DFT results

compound	symmetry	system	theory	remark	result	experiment
SrPtGe2	Immm, orthorhombic	-	DFT (r2SCAN)	-	calculated band gap 0.0 eV	-
Ta3Be2	P4/mbm	(201) surface	DFT (r2SCAN)	-	surface energy 3.0 J/m2	-
δ-LiV2O5	-	-	HSE06+D3	-	net magnetic moment 0.1 μB/atom	-
BaCaCoN2	C2/m, monoclinic	-	hybrid DFT (HSE06)	-	calculated least direct gap 1.62 eV; calculated band gap with spin-orbit coupling 1.61 eV	-
La2Ga2Ge3	C2/m, monoclinic	-	DFT (r2SCAN)	-	density 6.34 g/cm³; energy above competing phases 69 meV/atom; cohesive energy 4.26 eV/atom; states at Fermi level 0.52 per eV per atom	-
Mg2ZnN2	I4/mmm, tetragonal	-	Boltzmann equation in the hybrid HSE06	-	share of the lattice thermal conductivity that is tunnelling between modes at 300 K by the Boltzmann equation in HSE06 1.72 %; ratio of the best direction's lattice thermal conductivity to the worst's at 300 K by the Boltzmann equation in HSE06 1.25; lattice thermal conductivity in its worst direction at 300 K by the Boltzmann equation in HSE06 15.20 W/(m K); mean width of the phonons, as a share of their frequency, at 300 K by the Boltzmann equation in HSE06 1.68 %; mean lattice thermal conductivity in HSE06 at 300 K 16.5 W/(m K)	-
SnH6S2Cl6	P213	-	r2SCAN+rVV10	-	net magnetic moment 0.0 μB/atom	-
Rb2Cr2O7	C2/c, monoclinic	-	hybrid DFT (HSE06)	-	calculated least direct gap 4.32 eV; calculated band gap with spin-orbit coupling 4.31 eV	-
Y2Ge2O7	P21/m, monoclinic	-	DFT (r2SCAN)	-	bulk modulus 102 GPa	-
MgAl2SiN4	I-42m	-	hybrid DFT (HSE06)	-	calculated least direct gap 4.69 eV; density 3.22 g/cm³; energy above competing phases 44 meV/atom	-
melilite-type Y2Be2SiO7	-	-	DFT (r2SCAN)	-	shear modulus 97 GPa; Young's modulus 245 GPa	-
BaCu3Ga2	Cmmm, orthorhombic	-	DFT (r2SCAN)	-	formation energy -0.2 eV/atom	-
BiInO2	P63/mmc	-	r2SCANh	-	formation energy -1.3 eV/atom	-
Al2SbAs	P-4m2, tetragonal	-	ensemble Monte Carlo (on r2SCAN's valleys corrected by HSE06)	-	drift velocity of electrons at 100 kV/cm 1.03 10⁷ cm/s	-
HgZnTe2	I-42d, tetragonal	-	r2SCAN's bands fitted to HSE06's (with spin-orbit coupling)	-	band gap of the bands used, in HSE06 with spin-orbit coupling 0.79 eV	-
NaSmMo2O8	I-4	-	hybrid DFT (HSE06)	4f moments left out	net magnetic moment 0.0 μB/atom	-
KGdW2O8	C2/c	-	r2SCAN+U	-	density 7.14 g/cm³; energy above competing phases -42 meV/atom	density 7.27 g/cm³ (single crystal)
LaDyO3	Pnma, orthorhombic	-	r2SCAN+rVV10	-	volume 15 Å³/atom	-
Pb2HfZrO6	Cm, monoclinic	-	DFT (r2SCAN)	-	calculated band gap 3.1 eV	-
CaSn(BO3)2	R-3, rhombohedral	-	hybrid DFT (HSE06)	-	electronic permittivity 2.98; lowest optical vibration at Γ 174 cm⁻¹; highest vibration at Γ, with the longitudinal shift 1421 cm⁻¹	-
WAlB	Cmcm	-	DFT (r2SCAN)	-	volume 12 Å³/atom	-
HfBe2	P6/mmm, hexagonal	-	DFT (PBEsol)	-	formation energy -0.2 eV/atom	-
Sc3AlO6	R-3, rhombohedral	-	DFT (r2SCAN)	-	lattice thermal conductivity in its best direction at 300 K by the Boltzmann equation in r2SCAN 18.21 W/(m K)	-
cubic antiperovskite Li3OBr	-	temperature: 300	Boltzmann equation in the hybrid HSE06	-	mean lattice thermal conductivity at 300 K by the Boltzmann equation in HSE06 5.17 W/(m K); lattice thermal conductivity in its worst direction at 300 K by the Boltzmann equation in HSE06 5.17 W/(m K); ratio of the best direction's lattice thermal conductivity to the worst's at 300 K by the Boltzmann equation in HSE06 1.00; mean width of the phonons, as a share of their frequency, at 300 K by the Boltzmann equation in HSE06 4.29 %; share of the lattice thermal conductivity that is tunnelling between modes at 300 K by the Boltzmann equation in HSE06 7.60 %	-
CaLaFeSnO6	Pc, monoclinic	-	r2SCAN+U, with HSE06's ε∞	-	largest coupling of a longitudinal thickness vibration 0.1 %; largest longitudinal piezoelectric voltage coefficient 8.2 mV m/N; largest harvesting figure e31,f²/ε 0.6 GPa; largest coupling of a shear thickness vibration 0.3 %	-
NiAs-type ScTe	P63/mmc	spin-orbit: if heavy	the Boltzmann equation for a metal (on r2SCAN's electron-phonon coupling, with PBEsol's spin-orbit correction)	-	phonon-limited resistivity at 300 K in r2SCAN, with any correction for spin-orbit coupling 43.62 μΩ cm; phonon-limited resistivity at 300 K along the best direction 28.00 μΩ cm; ratio of the highest to the lowest resistivity by direction 2.16; mean free path of electrons at 300 K in r2SCAN, with any correction for spin-orbit coupling 4.8 nm; Drude lifetime of the electrons at 300 K in r2SCAN, with any correction for spin-orbit coupling 11.5 fs; resistivity at 300 K of a square wire 8 nm wide in r2SCAN, with any correction for spin-orbit coupling 38.3 μΩ cm	-
TiTa6W5	Immm, orthorhombic	(101) face	DFT (r2SCAN)	-	surface energy 3.1 J/m2	-
SmScO3	Pnma	-	PBE0	without LO-TO splitting	highest zone-center phonon frequency 674 cm-1	highest zone-centre phonon 665 cm⁻¹ (295 K, polarized Raman)
Mg2NbN3	C2/c, monoclinic	-	a calculation of effective masses (r2SCAN on HSE06's structure, without spin-orbit coupling)	-	distance from the electrons' edge to the other spin's 0.00 eV; electrons' distance to the next band at their edge 1.55 eV; holes' least distance to the next band, among the states near their edge 0.40 eV; hole mass in the lightest direction 0.46 mₑ; hole mass in the heaviest direction 1.43 mₑ; distance from the holes' edge to the other spin's 0.00 eV	-
HfCu4Be	R3m, rhombohedral	-	DFT (r2SCAN)	-	density 9.86 g/cm³; energy above competing phases -10 meV/atom; cohesive energy 4.47 eV/atom; states at Fermi level 0.07 per eV per atom	-
BaBe2N2	I4/mcm	-	DD-r2SCANH with spin-orbit coupling	-	calculated band gap 2.9 eV	-
CdGaSbS	R3m, rhombohedral	temperature: 300, mass of: Ga, mass: 27.0	Boltzmann equation in r2SCAN+rVV10, with Ga's mass set to 27	-	mean lattice thermal conductivity at 300 K by the Boltzmann equation in r2SCAN, with one element's mass changed 11.56 W/(m K); lattice thermal conductivity in its best direction at 300 K by the Boltzmann equation in r2SCAN, with one element's mass changed 12.31 W/(m K); lattice thermal conductivity in its worst direction at 300 K by the Boltzmann equation in r2SCAN, with one element's mass changed 10.07 W/(m K); ratio of the best direction's lattice thermal conductivity to the worst's at 300 K by the Boltzmann equation in r2SCAN, with one element's mass changed 1.22; mean lattice thermal conductivity with one isotope of each element at 300 K by the Boltzmann equation in r2SCAN, with one element's mass changed 11.86 W/(m K); mean width of the phonons, as a share of their frequency, at 300 K by the Boltzmann equation in r2SCAN, with one element's mass changed 1.07 %	-